In experiments on bulk AgCl (Fm-3m), the smallest direct gap is 5.1 eV (roughly, at an unstated temperature, from the absorption edge). The (110) surface of rock-salt AgCl in Fm-3m (11.9 Å film) was studied in DFT-HSE06, where its calculated E$_{g}$^dir equals 2.566 eV.

Within HSE06@PBE, ordered Cd$_{0.5}$Hg$_{0.5}$S in P3m1 is found to have a calculated E$_{g}$^dir of 1.143 eV.